DFT results

RuO(OH) adsorbed on CsCl-type RuSi(110) with Ru/Si termination
functional: RPBE//rev-vdW-DF2
remark: the same calculation in rev-vdW-DF2 missed its lab check
formation energy (against Ru(s), H2O(g) and H2(g)): 1.70 eV

otherwise bromine-covered silicon (001)-(2×1) surface, reaction SiH4(g) → SiH3* + H* (dissociative adsorption) at the two atoms of one dimer (bare Si and bare Si), slab model with a 2.36 nm² lateral cell
functional: HSE06-D3(BJ)//r²SCAN+rVV10
remark: r2SCAN+rVV10 missed its lab check on barriers
activation barrier (from the adsorbed state): 0.24 eV
transition-state energy (relative to the separated reactants): -0.46 eV
reverse barrier: 2.03 eV
overall barrier (largest rise from any state to a later one): 0.24 eV

amorphous In-Ga-Zn oxide (In:Ga:Zn = 3:1:2), O atom (bonded to 4 In; 2.63 Å from the defect) at an O vacancy (charge 0; the missing O was bonded to 2 In and 1 Ga; nearest metals In at 1.5 Å, In at 1.6 Å, Ga at 2.9 Å, Ga at 3.1 Å and In at 3.4 Å)
functional: HSE06 on r²SCAN geometries
remark: such values missed their lab check; a learned potential made the glass; it may ionize in a larger cell; includes a lasting rearrangement of the glass
quadrupole coupling C_Q of ¹⁷O: -2.18 MHz

NiPdGe [P4/nmm, tetragonal], crystal structure from r2SCAN
functional: r²SCAN with spin–orbit coupling + Boltzmann transport with a constant mean free path
remark: the same calculation in r2SCAN missed its lab check; the mean Hall coefficient's sign depends on the scattering that is assumed
ordinary weak-field Hall coefficient at 295 K (negative if electron-like) (field along a): -7.52 ×10⁻¹⁰ m³/C
ordinary weak-field Hall coefficient at 295 K (negative if electron-like) (field along c): -2.98 ×10⁻¹⁰ m³/C
ordinary weak-field Hall coefficient at 295 K (negative if electron-like) (averaged over directions): -6.01 ×10⁻¹⁰ m³/C

H at an interstitial site in amorphous In-Ga-Zn oxide (In:Ga:Zn = 5:1:3 at. ratio), q = -1, H attached to an O that binds Zn at 1.91 Å, 1.97 Å and 2.12 Å, with the second-nearest O 1.57 Å from H
functional: r2SCAN
remark: a learned potential made the glass; this method's wavenumbers just missed their lab check
harmonic O-H stretch wavenumber: 2861 cm-1
O-H bond length: 1.007 Å
Bader charge of H: 0.64 e

gaseous Sn(NMe2)(OiPr)3
functional: PBE0-D3(BJ)
dipole moment: 0.91 D
HOMO energy: -6.31 eV
calculated HOMO-LUMO gap: 5.61 eV
zero-point energy: 987.2 kJ/mol
standard entropy at 298 K: 668 J/(mol K)
harmonic wavenumber of the strongest infrared band: 995 cm-1

amorphous-phase Ga$_2$O$_3$, O atom (bonded to 3 Ga at 1.81 to 2.05 Å), melt-quench model no. 3, without defects
functional: r2SCAN
remark: such values missed their lab check; a learned potential made the glass
quadrupole coupling C_Q of ¹⁷O: 4.93 MHz
field-gradient asymmetry η: 0.30

gas-phase reaction e + CF$_3$CF$_2$CH$_3$ → CH$_3$⁺ + C$_2$F$_5$ + 2e, parent molecule: 1,1,1,2,2-pentafluoropropane
functional: ωB97M-V//ωB97X-D3(BJ)
thermochemical threshold energy at 0 K: 14.01 eV

vacancy of O at the head-to-tail 90° domain wall on (101) in tetragonal PbTiO3, one defect per 89 Å² of domain wall, in charge state +2, at reduced coordinates (0, 0.5, 0.5) of the nonpolar parent cell
functional: PBEsol on r²SCAN+rVV10 geometries
remark: not checked against measurements; the periodic cell distorts the wall's potential step; uncorrected for its images' field, which can attract the wall
binding energy to the wall (positive if they attract): 0.051 eV
size of its energy difference between the two domains: 0.260 eV

elementary step SiHCl$_3$* + * → SiCl$_3$* + H* on Ru(0001)
functional: harmonic transition-state theory on optB88-vdW//rev-vdW-DF2
remark: the same calculation in rev-vdW-DF2 missed its lab check on barriers; it probably has a faster way to split; the saddle is mainly another motion than the bond's breaking
log10 of the forward rate constant in s⁻¹ (200 °C): 11.3
log10 of the forward rate constant in s⁻¹ (300 °C): 11.5
log10 of the forward rate constant in s⁻¹ (400 °C): 11.6
log10 of the backward rate constant in s⁻¹ (300 °C, per site at unit coverages): -5.5
log10 of the reaction probability per collision from the gas (300 °C): -0.2

a-Al$_2$O$_3$ with a surface OH coverage of 7.2 per nm², (diethylamino)trimethylsilane adsorbed, 1.11 nm² of surface per supercell
functional: r²SCAN+rVV10
remark: one patch of a glass that a learned potential made; the slab has a lower form
shortest distance from the molecule's N to the surface's H: 1.67 Å
elongation of the molecule's most stretched Si-N bond on adsorption: 3 %
net Bader charge of the adsorbed molecule: 0.07 e

NaZn4Sb3 [P63/mmc]
functional: r2SCAN
lattice constant a: 4.429 Å
lattice constant c: 23.375 Å
observed: a = 4.436, c = 23.416 Å (295 K, diffraction)

gas-phase dissociative ionization e⁻ + (CH2SiH2)3 → C3H11Si3 (SMILES [CH]1[SiH2]C[SiH2]C[SiH2]1) + H⁺ + 2 e⁻, parent molecule: 1,3,5-trisilacyclohexane
functional: B2GP-PLYP-D3(BJ)//ωB97X-D3(BJ)
remark: not checked against measurements
thermochemical threshold energy at 0 K: 17.70 eV

conversion of adsorbed NH$_3$ and adsorbed oxygen into adsorbed NH$_2$ and adsorbed OH on Cu(111)
functional: r²SCAN+rVV10//rev-vdW-DF2
remark: not checked against measurements
reaction energy (each species adsorbed separately): -0.14 eV

a-InGaZnO$_4$ at a low density of 5.24 g/cm³, 96 O atoms, melt-quench model no. 7, without defects
functional: r²SCAN with semicore states
remark: such values missed their lab check; a learned potential made the glass
mean size of the quadrupole coupling C_Q of ¹⁷O (over all): 4.20 MHz
mean size of the quadrupole coupling C_Q of ¹⁷O (over the 67 bonded to 3 metals): 4.88 MHz
mean size of the quadrupole coupling C_Q of ¹⁷O (over the 29 bonded to 4 metals): 2.62 MHz

regular Si-Si bond with added O near the SiO$_2$/Si(001) interface (model 3), 1.6 angstroms inside the silicon from interface 1
functional: HISS
remark: one site in one model; the defect moves or rebonds away from this site; not checked against measurements
binding energy (positive if bound) relative to a free O atom (charge +2 before and after): 7.47 eV